Be2SnGeP4 (I-4, no. 82) was studied in DFT-HSE06, where its volume equals 18.5 Å³/atom.
Within BLYP, ScInS3 (R3c, no. 161) is found to have a volume of 23.4 Å³/atom.
ZnSiN2 (I-42d, no. 122) was studied in TPSS, where its volume equals 10.4 Å³/atom.
Within DFT-PBEsol, HfNb2N (P4/nmm) is found to have a volume of 14.7 Å³/atom.
Hg2SSe (P-4m2, no. 115) was studied in DFT (LDA), where its volume equals 26.4 Å³/atom.
Within PET-OMAD-S (machine-learned potential), MgMoPt6 (P4/mmm) is found to have a volume of 15.0 Å³/atom.
Sc3Ru2Tl (P4/mmm, no. 123) was studied in HISS, where its volume equals 18.3 Å³/atom.
ZnCrF6 (R-3) (+2.4% uniaxial strain along [0001]) was studied in GAM, where its volume equals 13.0 Å³/atom.
Ti3Fe3Ir3In2Ga (Imm2, no. 44) was studied in DFT-PBEsol, where its volume equals 14.0 Å³/atom.
CdIn2SiP4 (I-42m, no. 121) was studied in PET-OMAD-S (machine-learned potential), where its volume equals 23.1 Å³/atom.
Within DFT-HSE06, HfVO4 (I41md, no. 109) is found to have a volume of 11.2 Å³/atom.
CdZnSSe (P3m1, no. 156) (-0.8% biaxial strain in the (0001) plane) was studied in DFT-PBEsol, where its volume equals 23.3 Å³/atom.
Within DFT-PBEsol, BeZnSe2 (I-42d) is found to have a volume of 19.4 Å³/atom.
Within MACE-MPA-0 (machine-learned potential), GaAl3P3As (Amm2) is found to have a volume of 21.4 Å³/atom.
Within DFT-r2SCAN, Ti3Al2 (R-3m, no. 166) is found to have a volume of 16.5 Å³/atom.
In experiments on unstrained TiSi2 (Fddd), the volume is 14.14 Å³/atom (diffraction). C54 TiSi2 (Fddd, no. 70) (+0.8% biaxial strain in the (100) plane) was studied in DFT-r2SCAN, where its volume equals 14.2 Å³/atom.
RuW3O8 (Immm, no. 71) was studied in r²SCAN+D3(BJ), where its volume equals 10.9 Å³/atom.
Cu4ZnAl (C2/m, no. 12) (+1.5% biaxial strain in the (100) plane) was studied in DFT-HSE06, where its volume equals 12.9 Å³/atom.
Pd3In (Pm-3m, no. 221) was studied in DFT-r2SCAN, where its volume equals 16.0 Å³/atom.
BaCaAu4Si4 (Cmmm) was studied in SevenNet-0 (machine-learned potential), where its volume equals 20.7 Å³/atom.
When unstrained YC2 (I4/mmm) is measured, the volume is 13.95 Å³/atom (diffraction). Within DFT-HSE06, tetragonal YC2 (I4/mmm) (+1% biaxial strain in the (001) plane) is found to have a volume of 14.1 Å³/atom.
Within BEEF-vdW, Ti4LiCu (Cmmm, no. 65) is found to have a volume of 16.0 Å³/atom.
MgGdPtGe2 (I-4m2, no. 119) was studied in DFT-r2SCAN, where its volume equals 18.9 Å³/atom.
Within r²SCAN+D3(BJ), Y2SnGe (Pm, no. 6) is found to have a volume of 24.8 Å³/atom.